DFT results

| crystal | space group | system | measured | method | remark | result |
|---|---|---|---|---|---|---|
| Mo4Ta | C2/m | - | - | AM05 | - | density of states within about 0.2 eV of the Fermi energy 0.518 states/eV per atom |
| Pd2Si4Zr3 | C2/m | - | - | r2SCAN-L | - | density of states within about 0.2 eV of the Fermi energy 0.400 states/eV per atom |
| Al2C2Nb3W | P3m1 | - | - | HSE06 hybrid DFT | - | elastic stiffness c33 318.9 GPa; elastic stiffness c44 161.8 GPa; Poisson's ratio ν_H in the Hill approximation 0.233; polycrystalline P-wave velocity 6.819 km/s; transverse wave speed c_T in a polycrystalline solid 4.021 km/s; Debye temperature from elastic wave velocities 549.8 K |
| AuCuSn8 | C222 | ε_biax = +0.8% in the (010) plane | - | r2SCAN meta-GGA | - | E_strain 1.035 meV atom⁻¹; average of the two in-plane principal stresses (tension taken as positive) 0.332 GPa |
| La2O6ScY | P2_1/c | ε_biax = +1.6% in the (001) plane | - | HSE06+BSE | - | real part of the complex refractive index at 589 nm with excitonic effects 2.119 |
| C6H10Br2HgN2S4 | P-1 | at 6 gigapascals | C6H10Br2HgN2S4 (P-1) at ambient pressure: volume 14.02 Å³/atom (293 K, diffraction) | r2SCAN+D3(BJ) | - | V/N 11.0 Å3/atom |
| InN4Sc3 | Imm2 | fixed GaSc3N4 cell | - | HSE12s | - | computed E_g^dir 3.191 eV |
| KTlCdSnSe4 | I222 | - | - | DFT-LDA | - | harmonic average of the effective mass of holes over crystal directions 0.999 mₑ |
| Au4Ni | I4/mmm | on the lattice of Pd4Ni | - | r2SCAN meta-GGA | - | density of states within about 0.2 eV of the Fermi energy 0.437 states/eV per atom |
| MgNb5O12 | C2 | - | - | DFT (PBEsol) | - | E_f -2.55 eV atom⁻¹ |
| Fr2LiNaTe2 | P-4m2 | - | - | DFT (PBEsol) | without LO-TO splitting | top zone-centre optical mode 254 1/cm |
| AlMn5Si4 | P4/mmm | - | - | DFT (PBEsol) | doubtful: it relaxed to a cell whose proportions differ from the given one's by over 8% | computed E_g 0.00 eV |